First-principles data

PrAlO3 in R-3c
functional: B3LYP
remark: 4f levels left out
theoretical bandgap: 6.0 eV

A15 V3Sn in Pm-3n
functional: GGA-PBEsol
lattice parameter along the a axis: 4.899 Å
lab value: a = 4.98 Å (diffraction)

A-type Ce₂O₃
functional: LAK
remark: in its own antiferromagnetic order
net spin moment: 0.0 Bohr magnetons per atom

Br2 Hg3 Se2 in #12
functional: GGA-PBEsol
lattice parameter along the a axis: 17.350 Å
b: 9.355 Å
c-axis lattice parameter: 9.956 Å
interaxial angle β: 90.84 °
lab value: a = 17.529, b = 9.408, c = 9.775 Å (on the paper's own axes)

TbVO4 in I41/amd
functional: HSE06+D3
polycrystalline shear modulus G: 54.4 GPa
isotropic Young's modulus: 145 GPa
Poisson's ratio (polycrystalline average): 0.337
elastic stiffness coefficient c11: 274 GPa
elastic stiffness coefficient c12: 50.5 GPa
elastic stiffness coefficient c13: 91.6 GPa
lab value: C11 240 GPa, C12 55 GPa

antifluorite Li2S in Fm-3m
functional: PET-OMATPES (a learned potential that was trained on r²SCAN), at its own relaxed structure and not DFT's
formation enthalpy: -1.5 eV atom⁻¹
lab value: formation enthalpy -106.7 kcal/mol (298 K)

KV2O4(IO3)3 in Ima2
functional: GGA-PBE
formation enthalpy: -1.2 eV atom⁻¹

B3 Ba6 S12 Sb1 in #14, on the r2SCAN+rVV10 structure
functional: G0W0 from r²SCAN, plus r²SCAN's shift by spin-orbit coupling
theoretical bandgap: 4.0 eV

F6 Rb2 Zr1 in #164
functional: r²SCANh
remark: the highest polar mode's
zone-center transverse-optic mode frequency ωTO: 505 1/cm

Ba1 F4 Mn1 in #36
functional: MS2
formation enthalpy: -3.2 eV atom⁻¹

half-Heusler LuPtBi
functional: GGA-PBEsol
formation enthalpy: -1.0 eV atom⁻¹

A15 Mo₃Al in #223
functional: PBE+D3
volume per atom: 15 Å³ per atom